In the lab, Zr2Ni (I4/mcm) shows a C11 of 154.77 GPa (single crystal, 293 K), a C12 of 128.2 GPa (single crystal, 293 K) and a C13 of 85.7 GPa (single crystal, 293 K). In the lab, Zr2Ni (I4/mcm) shows a Young's modulus of 76.82 GPa (polycrystal, film, nanoindentation). Calculations on CuAl2-type Zr2Ni with BLYP yield an isotropic shear modulus of 12.9 GPa, a polycrystalline Young's modulus E of 37.3 GPa, an effective isotropic Poisson ratio of 0.444, a C11 of 147 GPa, a C12 of 117 GPa and a C13 of 85.7 GPa.

Experimentally, ZnSe (F-43m) has a shear modulus of 29 GPa (polycrystal, 298 K), a Young's modulus of 66 GPa (single crystal), a Poisson's ratio of 0.28 (sphalerite, CVD material), a C11 of 82.6 GPa (cubic) and a C12 of 48.81 GPa (single crystal). Calculations on zinc-blende ZnSe with revTPSS yield an isotropic shear modulus of 26.8 GPa, a polycrystalline Young's modulus E of 70.1 GPa, an effective isotropic Poisson ratio of 0.308, a C11 of 82.8 GPa, a C12 of 49.8 GPa and a C13 of 49.8 GPa.

With vdW-DF-cx, we obtain for dicalcium cuprate (Ca2CuO3) (No. 71) an isotropic shear modulus of 68.9 GPa, a polycrystalline Young's modulus E of 174 GPa, an effective isotropic Poisson ratio of 0.261, a C11 of 186 GPa, a C12 of 35.9 GPa and a C13 of 48.4 GPa.

Experimentally, Y3Fe5O12 (Ia-3d) has a shear modulus of 78.33 GPa (garnet, cubic, 293 K, Hill average of single-crystal constants, ultrasonic pulse), a Young's modulus of 200 GPa (garnet), a Poisson's ratio of 0.294 (garnet, 293 K, Hill average of single-crystal elastic constants, ultrasonic pulse), a C11 of 268 GPa (garnet, 298 K) and a C12 of 107.7 GPa (garnet, single crystal, 300 K). Calculations on yttrium iron garnet (YIG) with r2SCAN meta-GGA yield an isotropic shear modulus of 76.0 GPa, a polycrystalline Young's modulus E of 198 GPa, an effective isotropic Poisson ratio of 0.304, a C11 of 271 GPa, a C12 of 117 GPa and a C13 of 117 GPa.

Experiment gives ScB2 (P6/mmm) a Young's modulus of 480 GPa (experiment quoted from Levchenko et al.). With r2SCAN+rVV10, we obtain for AlB2-type scandium diboride an isotropic shear modulus of 206 GPa, a polycrystalline Young's modulus E of 460 GPa, an effective isotropic Poisson ratio of 0.114, a C11 of 518 GPa, a C12 of 46.8 GPa and a C13 of 66.0 GPa.

With DFT (PBEsol), we obtain for CeCu2Si2 (No. 139) an isotropic shear modulus of 80.1 GPa, a polycrystalline Young's modulus E of 199 GPa, an effective isotropic Poisson ratio of 0.244, a C11 of 231 GPa, a C12 of 59.1 GPa and a C13 of 93.7 GPa.

As measured, PbF2 (Fm-3m) has a shear modulus of 22.43 GPa (fluorite, 298 K, Hill average of single-crystal elastic constants, resonance), a Young's modulus of 60.6 GPa (β), a Poisson's ratio of 0.33 (β), a C11 of 96.08 GPa (single crystal, single-crystal elastic measurement) and a C12 of 46.63 GPa (cubic, single crystal, 298 K). Calculations on PbF2 (Fm-3m) with optB88-vdW yield an isotropic shear modulus of 22.5 GPa, a polycrystalline Young's modulus E of 61.1 GPa, an effective isotropic Poisson ratio of 0.360, a C11 of 107 GPa, a C12 of 55.7 GPa and a C13 of 55.7 GPa.

In the lab, Co (P63/mmc) shows a shear modulus of 76.532 GPa, a Young's modulus of 206 GPa (hcp), a Poisson's ratio of 0.31 (hexagonal), a C11 of 307 GPa (hexagonal, single crystal, 298 K, adiabatic), a C12 of 165 GPa (hcp) and a C13 of 103 GPa (single crystal, 298 K). Calculations on hcp cobalt with AM05 yield an isotropic shear modulus of 125 GPa, a polycrystalline Young's modulus E of 320 GPa, an effective isotropic Poisson ratio of 0.282, a C11 of 420 GPa, a C12 of 190 GPa and a C13 of 127 GPa.

With r2SCAN+D4, we obtain for titanium(III) oxychloride (TiOCl) (No. 59) an isotropic shear modulus of 25.1 GPa, a polycrystalline Young's modulus E of 61.3 GPa, an effective isotropic Poisson ratio of 0.223, a C11 of 83.6 GPa, a C12 of 27.0 GPa and a C13 of 15.3 GPa.

With r2SCAN+D4, we obtain for manganese metasilicate (MnSiO3) (No. 14) an isotropic shear modulus of 47.9 GPa, a polycrystalline Young's modulus E of 120 GPa, an effective isotropic Poisson ratio of 0.253, a C11 of 201 GPa, a C12 of 88.5 GPa and a C13 of 74.2 GPa.

Calculations on BaV2O6·H2O (No. 19) with vdW-DF2 yield an isotropic shear modulus of 16.5 GPa, a polycrystalline Young's modulus E of 42.4 GPa, an effective isotropic Poisson ratio of 0.285, a C11 of 60.4 GPa, a C12 of 28.1 GPa and a C13 of 23.8 GPa.

Calculations on D024 TiNi3 with B3LYP yield an isotropic shear modulus of 91.2 GPa, a polycrystalline Young's modulus E of 236 GPa, an effective isotropic Poisson ratio of 0.296, a C11 of 325 GPa, a C12 of 125 GPa and a C13 of 127 GPa.